Calculated properties

PBE+D3(BJ) gives tin monoxide (space group Pmn21, no. 31) a bulk modulus K of 20 GPa. Measurements on SnO (P4/nmm) find a bulk modulus of 35 GPa.

HSE06@PBE gives HgAl2SiO6 (space group P-3m1, no. 164) a calculated electronic band gap of 1.83 eV.

SevenNet-0 (machine-learned potential) gives Pd2NiSn (space group Pmmn, no. 59) (remark: without LO-TO splitting) a maximum zone-center phonon frequency (no LO-TO splitting) of 194 cm-1.

GW (G0W0@PBE) gives YAlN2 (space group P4/mmm, no. 123) a calculated minimum direct energy gap of 0.816 eV.

r2SCAN predicts that Co2InSb (space group P21, no. 4) (-0.75% strain applied along the [001] axis) has an atomic volume of 15.3 Å^3/atom.

PET-MAD-S 1.6 (machine-learned potential) predicts that Nb5P6 (space group P63/mcm, no. 193) has an atomic volume of 16.7 Å^3/atom.

PBE predicts that a two-dimensional structure of WVS4 (in-plane strain: -1.5%, biaxial) has a workfunction of 5.79 eV.

PBEsol predicts that Ca2BiTaO6 (space group I4/m, no. 87) (at p = 10 GPa) has a calculated electronic band gap of 2.28 eV.

SCAN predicts that Ta3W3N4 (space group P4mm) (remark: doubtful: it includes the strain energy of another functional's geometry) has a formation energy per atom of -0.70 eV atom⁻¹.

PBE0@PBE predicts that zinc blende ZnS (space group F-43m, no. 216) has a calculated electronic band gap of 4.29 eV. Experiment gives ZnS (F-43m) a band gap of 3.84 eV (β, zincblende).

PBE gives Mg3Zn2O5 (space group R-3m) (-4.5% biaxial strain in the (0001) plane, other dimensions held) a harmonic average of the effective mass of holes over crystal directions of 1.147 m_0, an E(ε) − E(0) of 53.10 meV atom⁻¹ and an average of the two in-plane principal stresses (tension taken as positive) of -21.22 GPa.

PBEsol predicts that SiGe (space group R-3m, no. 166) ((0001) in-plane biaxial strain of -1%) has a lattice strain Δd/d0 of the (0001) planes of 0.433 %.

r2SCAN predicts that HgZn3Se2Te2 (space group Pm, no. 6) has a formation energy per atom of -0.56 eV atom⁻¹.

PBEsol gives thortveitite-type lutetium pyrosilicate ((010) in-plane biaxial strain of +1%) (remark: doubtful) a harmonic average of the effective mass of holes over crystal directions of 2.646 m_0.

PET-MAD-S 1.6 (machine-learned potential) gives thallium chloride (space group Fm-3m, no. 225) an atomic volume of 33.4 Å^3/atom. Experimentally, TlCl (Pm-3m) has a volume of 29.68 Å³/atom (diffraction).

PBE gives trigonal Te (space group P3121) an atomic volume of 34.8 Å^3/atom. Experiment gives Te (P3121) a volume of 33.94 Å³/atom (diffraction).

r2SCAN predicts that Pb3Zr2TiO9 (space group Amm2, no. 38) (-4.5% biaxial strain in (100), no Poisson relaxation) (remark: doubtful) has a harmonic average of the effective mass of holes over crystal directions of 0.599 m_0.

PBEsol predicts that a two-dimensional structure of tin diselenide has an electron affinity χ of 5.25 eV.

PBEsol gives Fe5CoPtNi (space group P4/mmm, no. 123) a density of states within about 0.2 eV of the Fermi energy of 1.009 states/eV per atom, a spin polarization near EF of -40.72 % and a maximum local spin moment of 2.587 μB.

PBE+D3(BJ) gives Mo3ReS8 (space group P-6m2, no. 187) (+2% biaxial strain in (0001), no Poisson relaxation) an E(ε) − E(0) of 7.408 meV atom⁻¹ and an average of the two in-plane principal stresses (tension taken as positive) of 3.909 GPa.

PET-MAD-S 1.6+D3(BJ) (machine-learned potential) gives BaGaGeH (space group P3m1) a formation energy per atom of -0.64 eV atom⁻¹.

PBEsol gives a two-dimensional structure of zirconium nitride chloride (in-plane strain: +2.4%, biaxial) an electron affinity χ of 5.03 eV.

AM05 gives NaCaLaCl6 (space group P312) a formation energy per atom of -2.42 eV atom⁻¹.

HSE06 predicts that Ruddlesden–Popper Ba3Zr2O7 has a calculated electronic band gap of 4.63 eV.